Computed values

Q: What does GGA-PBE give for ScHfPt (Fddd, no. 70)?
A: The volume is 20 Å³ per atom.

Q: What does r²SCAN give for Cu3Rh4O8 (R-3m)?
A: The volume is 12 Å³ per atom.

Q: What does r2SCAN+rVV10 give for Mg7Fe4O8(OH)10 (P3m1, no. 156)?
A: The volume is 9 Å³ per atom.

Q: What does r²SCAN give for Mn7InO12 (Im-3)?
A: The volume is 10 Å³ per atom.

Task: estimate the r²SCAN result for Li2BaP2 (I4/mmm, no. 139).
Answer: volume 20 Å³ per atom

Q: What does r2SCAN+rVV10 give for Li4H2B4O9 (C2, no. 5)?
A: The volume is 7 Å³ per atom.

Task: estimate the r²SCAN result for HfFeAs (Pnma, no. 62).
Answer: volume 16 Å³ per atom

Q: What does r²SCAN give for sodium zinc diphosphate (P4_2/mnm, no. 136)?
A: The volume is 13 Å³ per atom.
In experiments on it, the volume is 12.65 Å³/atom (diffraction).

Task: estimate the GGA-PBE result for Tl2TeCl6 (Fm-3m, no. 225).
Answer: volume 31 Å³ per atom
Experiment gives Tl2TeCl6 (Fm-3m) a volume of 28.68 Å³/atom (diffraction).

Task: estimate the r²SCAN result for LaMoO4 (I41/a).
Answer: volume 14 Å³ per atom

Q: What does HSE give for NaCl-type lutetium mononitride?
A: The volume is 13 Å³ per atom.
In experiments on LuN (Fm-3m), the volume is 13.53 Å³/atom (diffraction).

Task: estimate the r²SCAN result for K2H2F3(HF2) (C2, no. 5).
Answer: volume 13 Å³ per atom

Task: estimate the r2SCAN+D4 result for SiF3 (C2/m, no. 12).
Answer: volume 15 Å³ per atom

Task: estimate the GGA-PBE result for La2ErO3(BO3) (C2/m, no. 12).
Answer: volume 15 Å³ per atom

Q: What does r²SCAN give for Mn3Cu3SiAs2 (P-62m, no. 189)?
A: The volume is 14 Å³ per atom.

Q: What does r2SCAN+rVV10 give for SnO(OH)2 (P1)?
A: The volume is 10 Å³ per atom.